According to DFT (r2SCAN), Hf₂Ti₂CN₃ (Cm, #8) (+0.8% equibiaxial strain in (001)) has an a-axis lattice constant of 10.39 Å, a unit cell dimension b of 3.154 Å, a length of lattice vector c of 5.402 Å, a D_calc of 9.653 g/cm^3, a mean nearest-neighbour distance of 2.186 Å and a shortest N–neighbor distance in the first coordination shell of 2.186 Å.

Experimentally, unstrained LiInS2 (Pna21) has a band gap of 3.59 eV (298 K). At the HSE06@PBE level, orthorhombic LiInS₂ (+1.5% shear deformation between [100] and [010]) shows a computed minimum direct energy gap of 3.105 eV.

At the DFT (LDA) level, CaHfNi2C2 (P-4m2) (-1% biaxial strain in the (001) plane) shows a cell volume per atom of 13.4 Å^3/atom.

Experimentally, unstrained NbSe2 (R3m) has a volume of 21.62 Å³/atom (diffraction). According to PBE+D3(BJ), 3R-NbSe2 (R3m) (-4.5% biaxial strain in the (0001) plane) has a cell volume per atom of 19.3 Å^3/atom.

According to DFT (PBE), Hg3SSeTe (P3m1) (on the lattice of Cd3SSeTe) (remark: without LO-TO splitting) has an ω_max(Γ) of 236 cm^-1.

According to DFT (PBE), BaCo₂Sb₂ (P4/nmm, #129) has a maximum local spin moment of 0.880 μ_B.

At the revTPSS level, ordered AlP₀.₅As₀.₅ (P4̄m2, #115) shows a computed band gap of 1.44 eV.

At the GW (G0W0 from PBEsol) level, cubic KNbO₃ (+2.25% equibiaxial strain in (001)) shows a computed band gap of 2.41 eV.

At the PBE+D4 level, Ga₂Al₂PAs₃ (Cm, #8) (ε_[100] = -2%, uniaxial) shows a computed band gap of 0.90 eV.

According to WC, WMoRu6 (P-6m2) has a D(E) averaged from about 0.2 eV below to about 0.2 eV above E_F of 1.044 states/eV per atom.

At the DFT (PBE) level, TiTaN (Cmmm) (+5.4% shear strain between [100] and [001]) shows a D(E) averaged from about 0.2 eV below to about 0.2 eV above E_F of 0.556 states/eV per atom, an E(ε) − E(0) of 16.34 meV per atom and a shearing stress of 7.417 GPa.

At the DFT (PBE) level, ordered Mg₀.₆Zn₀.₄O (C2/m, #12) (+0.8% equibiaxial strain in (001)) shows an electron effective mass m* of 0.27 mₑ.

According to DFT (PBEsol), RuCoAl₂ (I4mm, #107) has a formation enthalpy of -0.63 eV atom⁻¹.

At the DFT (PBEsol) level, AlTaC2 (P3m1) shows a formation enthalpy of 0.05 eV atom⁻¹.

According to rigid-ion Morse (force field), BaSrTiSnO₆ (P4/nmm, #129) has an isotropic shear modulus μ (Hill approximation) of 89.51 GPa, a VRH Young's modulus of 226.3 GPa, a maximum zone-centre vibrational frequency of the computational cell of 839.8 cm^-1, a Voigt-Reuss-Hill Poisson ratio ν_VRH of 0.264, an isotropic aggregate V_P of 6.713 km/s and a polycrystalline shear wave velocity of 3.801 km/s.

When unstrained ZnTe (F-43m) is measured, the density is 5.51 g/cm³ (300 K). At the DFT (PBE) level, ZnTe (F-43m) (+0.8% uniaxial strain along [001]) shows a D_calc of 5.416 g/cm^3, a mean nearest-neighbour distance of 2.678 Å, a shortest Te–neighbor distance in the first coordination shell of 2.678 Å, a longest Te bond length in the first coordination shell of 2.678 Å and an avg. transverse strain ε_T of -0.269 %.

According to DFT (r2SCAN), Cd2TeS (P4/mmm) has a D_calc of 6.516 g/cm^3, a mean nearest-neighbour distance of 2.897 Å, an a-axis lattice constant of 4.112 Å, a length of lattice vector c of 5.794 Å and an avg. NN distance at the Cd site (6 neighbors) of 2.904 Å.

At the HSE06@PBE level, a freestanding sheet of ordered PbS₀.₅Se₀.₅ (+2% in-plane uniaxial strain perpendicular to the shortest lattice vector, other dimensions fixed) shows a computed band gap of 1.89 eV.

According to DFT (PBEsol), Cd₃SSeTe (P3m1, #156) has a cell volume per atom of 28.9 Å^3/atom.

According to rev-vdW-DF2, H₂PtO₂ (P3̄m1, #164) (cell parameters taken from H₂NiO₂) has a mean nearest-neighbour distance of 1.237 Å and an avg. NN distance at the Pt site (6 neighbors) of 2.190 Å.

At the PET-OMat-S (machine-learned potential) level, Cd₂AsCl (R3̄m, #166) (6 GPa) shows a cell volume per atom of 22.0 Å^3/atom.

At the SevenNet-0 (machine-learned potential) level, Cd₂Be₂ZnTe₅ (R3m, #160) shows a softest optical mode frequency at q = 0 (negative if unstable) of 22.08 cm^-1.

At the LAK level, ordered Mg₀.₇₅Zn₀.₂₅S (C2/m, #12) (biaxially strained by +2.4% in the (010) plane, cell otherwise fixed) shows a computed minimum direct energy gap of 2.664 eV.

At the DFT (PBEsol) level, NiW2 (Fm-3m) shows a D(E) averaged from about 0.2 eV below to about 0.2 eV above E_F of 1.219 states/eV per atom.

At the DFT (PBE) level, LaPb₃ (Pm3̄m, #221) (cell parameters taken from LaSn₃) (remark: doubtful: the k-mesh, or the interpolation on it, may be too coarse) shows a D(E) averaged from about 0.2 eV below to about 0.2 eV above E_F of 0.654 states/eV per atom and an average v_F of 5.359 10⁵ m/s.

According to PET-MAD-S 1.6 (machine-learned potential), spinel Co₃S₄ (ε_[001] = +0.8%, uniaxial) has an E(ε) − E(0) of 0.580 meV per atom and a uniaxial stress (tension positive) of 1.563 GPa.

According to MACE-MPA-0 (machine-learned potential), LiBiHf₂O₆ (R3, #146) has a formation enthalpy of -2.85 eV atom⁻¹.

At the PBE+D3(BJ) level, SnPtS2Se2 (P3m1) (+2.4% uniaxial strain along [1-100], other dimensions held) shows an E(ε) − E(0) of 5.260 meV per atom and a uniaxial stress (tension positive) of 3.226 GPa.

When CdF2 (Fm-3m) is measured, the band gap is 7.8 eV (an indirect gap, at an unstated temperature). At the HSE06@PBE level, cubic CdF₂ shows a computed band gap of 4.92 eV.

At the PET-OMat-S (machine-learned potential) level, TlPb (R3̄m, #166) shows an elastic stiffness constant C44 of 14.67 GPa, a Voigt-Reuss-Hill Poisson ratio ν_VRH of 0.309, an isotropic aggregate V_P of 2.167 km/s, a polycrystalline shear wave velocity of 1.139 km/s and an elastic Debye temperature θ_D of 120.0 K.

At the SevenNet-l3i5 (machine-learned potential) level, Sn5Ge4C (R3m) shows a formation enthalpy of 0.29 eV atom⁻¹.

According to DFT (PBEsol), WRuIrCo (Pmmm, #47) (ε_[100] = +1.5%, uniaxial) has a cell volume per atom of 13.3 Å^3/atom.